- TiNiGa (P-62m), no spin: r²SCAN mean atomic volume 13.6 Å3/atom; vs measured: TiNiGa (P-62m): volume 14.08 Å³/atom (diffraction)
- B2S3Cl2 (P21): r2SCAN+D4 calculated band gap E$_g$ 3.66 eV
- S$_2$O$_7$I$_3$Cl$_3$ (P1): HSE calculated band gap E$_g$ 2.49 eV
- Ba2PdO2F2 (I4/mmm): HSE calculated band gap E$_g$ 0.38 eV
- YMn₃Co₂ (Cmmm, orthorhombic): r²SCAN mean atomic volume 15.5 Å3/atom
- Ca$_4$Mn$_3$O$_7$ (R$\bar{3}$m): HSE decrease in HSE06 E$_g$ on switching to the FM configuration 0.66 eV, E$_g$ (HSE06, FM) 3.40 eV
- Ag$_2$MoCl$_4$ (P4/mcc): r2SCAN+U+rVV10 maximum local magnetic moment 2.62 Bohr magnetons, magnetization 0.00 T, FM stabilisation energy against the most favourable competing order -207 meV per magnetic atom
- NaCo₂Se₂ (I4/mmm, tetragonal): r²SCAN maximum local magnetic moment 2.19 Bohr magnetons, magnetization 0.00 T, magnitude of the spin polarization at the Fermi level 0.0 %, FM stabilisation energy against the most favourable competing order -7.5 meV per magnetic atom
- Cs$_2$CrO$_2$ (Cmcm): r²SCAN formation energy per atom -1.50 eV atom⁻¹
- Mn$_2$Al$_2$O$_5$(OH)$_3$ (Pm): r2SCAN+rVV10 density ρ 4.19 g/cm^3, decomposition energy ΔE$_d$ (compound minus competing phases) 31 meV per atom, cohesive energy E$_c$ 5.16 eV atom⁻¹
- TlCu$_3$Se$_2$ (P$\bar{3}$m1): HSE calculated minimum direct band gap 1.73 eV
- double perovskite Sr$_2$CoTeO$_6$: r2SCAN+U density ρ 6.02 g/cm^3, decomposition energy ΔE$_d$ (compound minus competing phases) -42 meV per atom